Simulation summary

We ran r2SCAN meta-GGA on Ag₂CuNi₃Sn₂ in Pmm2, orthorhombic (+3% isotropic strain within the (001) plane) and found that its volume is 14.8 Å3/atom.

When AlGa₂P₃ in P3m1, trigonal is calculated with WC, the calculated electronic band gap is 1.43 eV.

We ran GGA-PBEsol on CGe₃Si₄ in P4̄3m, cubic (+3% isotropic strain within the (111) plane) and found that its average DOS within approximately ±0.2 eV of the Fermi level is 0.081 states/eV per atom, its strain energy is 21.52 meV per atom and its ⟨σ∥⟩ (tension positive) is 6.144 GPa.

When Mg₅O₆Zn in Cmmm, orthorhombic (+1% biaxial strain parallel to (001), zero out-of-plane strain) is calculated with DFT-LDA, the strain energy is 2.283 meV per atom and the ⟨σ∥⟩ (tension positive) is 3.826 GPa.

We ran DFT-LDA on AgCu₅Sn₂ in Pm, monoclinic (ε = +2.4% along [001], all other strain components zero) and found that its average nearest-neighbor distance is 2.616 Å, its minimum first-shell distance around Sn is 2.709 Å and its first-shell Sn bond distance (max.) is 2.958 Å.

We ran r2SCAN meta-GGA on Mo₄O₁₇TlV₂ in P3̄m1, trigonal and found that its magnetic moment per atom is 0.01 Bohr magnetons per atom.

When silicon carbide (SiC) in Pmm2, orthorhombic is calculated with rev-vdW-DF2, the volume is 13.6 Å3/atom. When SiC (51-layer polytype, R3m) is measured, the volume is 10.34 Å³/atom (diffraction).

We ran GGA-PBEsol on Ca3MgO4 in P4/mmm and found that its minimum optical phonon frequency ω_min at the Γ point (imaginary modes negative) is -62.65 cm-1.

We ran HSE06@PBE on AuKS₅ in Ibam, orthorhombic and found that its calculated electronic band gap is 2.59 eV.

We ran SevenNet-l3i5 (machine-learned potential) on Fe4Ni3 in Immm (-3.6% biaxial strain in the (001) plane) and found that its volume is 10.9 Å3/atom.

We ran GLLB-SC on lead scandium tantalate (Pb₂ScTaO₆) in P4/mmm, tetragonal (at 8 GPa) and found that its calculated smallest direct gap is 3.617 eV.

We ran r2SCAN meta-GGA on Al₂Ba in Fd3̄m, cubic and found that its volume is 25.7 Å3/atom.

We ran r2SCAN meta-GGA on Al₂LaO₆Sc in Imm2, orthorhombic (uniaxially strained by +1.5% along [001]) and found that its lattice parameter along the a axis is 5.287 Å, its unit-cell edge length b is 7.374 Å, its c is 5.305 Å, its ρ is 5.360 g/cc, its average nearest-neighbor distance is 1.964 Å and its minimum first-shell distance around Al is 1.866 Å.

We ran rev-vdW-DF2 on ordered PbS₀.₃₇₅Se₀.₃₇₅Te₀.₂₅ in Pm, monoclinic and found that its ρ is 7.790 g/cc, its average nearest-neighbor distance is 2.960 Å, its unit-cell edge length b is 4.374 Å, its c is 24.96 Å and its ∠(a, c) of the conventional cell is 90.27 deg.

We ran GGA-PBEsol on MnP₂V in Pmn2₁, orthorhombic (uniaxially strained by -3% along [100]) and found that its average DOS within approximately ±0.2 eV of the Fermi level is 0.805 states/eV per atom, its strain energy is 7.252 meV per atom and its axial stress under uniaxial loading (tensile positive) is -6.266 GPa.

When Ba₂Cu₃O₈Y in P4/mmm, tetragonal (at 4 GPa) is calculated with MACE-MPA-0 (machine-learned potential), the volume is 12.5 Å3/atom.